N12-SX gives Na2YSbTe4 (P2/m) a calculated lowest direct bandgap of 1.762 eV and a directional harmonic mean hole mass ⟨1/mh*⟩⁻¹ of 0.294 mₑ.

LAK predicts that α-ThSi2-type LaSi2 has a calculated band gap of 0.00 eV. In the lab, it shows a band gap of 0 eV (a metal, no gap).

DFT (LDA) predicts that Sr2SnO4 (Fddd) (remark: doubtful: it includes the strain energy of another functional's geometry) has an enthalpy of formation of -2.66 eV atom⁻¹.

DFT (r2SCAN) predicts that Fe6Pt3PdNi2 (P4/mmm) has an electronic density of states near the Fermi level (within about 0.4 eV) of 0.669 states/eV per atom, a spin polarisation of the electronic states near the Fermi level of -58.56 % and a largest single-site spin moment (m_max) of 3.236 μ_B.